Simulation summary

HfPtSi₂ (Pmn2₁, No. 31), -1.2% biaxial strain in the (001) plane by PET-OMAD-S (machine-learned potential) -> cell volume per atom 15.0 Å³/atom
NbO₅Ta (P2/m, No. 10) by CHGNet 0.3.0 (machine-learned potential) -> cell volume per atom 18.3 Å³/atom
cubic BaO₃Ti, at 1.5 GPa by PET-OMat-S (machine-learned potential) -> cell volume per atom 13.0 Å³/atom [measured: BaO3Ti (Pm-3m) at ambient pressure: volume = 13.14 Å³/atom (298 K, diffraction)]
fcc Rh by r2SCAN meta-GGA -> cell volume per atom 14.0 Å³/atom [measured: volume = 13.75 Å³/atom (diffraction)]
AlGa₂InO₆ (R3, No. 146) by DFT (PBE) -> cell volume per atom 10.5 Å³/atom
ordered Mg₀.₆₂₅Cd₀.₃₇₅S (P4̄, No. 81) by PET-MAD-S 1.6 (machine-learned potential) -> cell volume per atom 23.6 Å³/atom
Ni₂SiTeY₂ (R3m, No. 160), -2% biaxial strain in the (0001) plane by PET-MAD-S 1.6 (machine-learned potential) -> cell volume per atom 19.6 Å³/atom
Hf2ZrTiN4 (Cmmm), at 8 GPa by DFT (PBE) -> cell volume per atom 10.9 Å³/atom
HgPbS₂ (P3m1, No. 156) by DFT-LDA -> cell volume per atom 28.5 Å³/atom
Ba₂O₉SrTi₃ (P4mm, No. 99), +1.5% biaxial strain in the (100) plane by rigid-ion Morse (force field) -> cell volume per atom 12.8 Å³/atom
AsGa2AlN4 (Pm) by DFT (PBEsol) -> cell volume per atom 12.0 Å³/atom
ordered Sn₀.₅Ge₀.₅ (P6̄m2, No. 187), +3% biaxial strain in the (11-20) plane by GFN1-xTB (tight binding) -> cell volume per atom 29.2 Å³/atom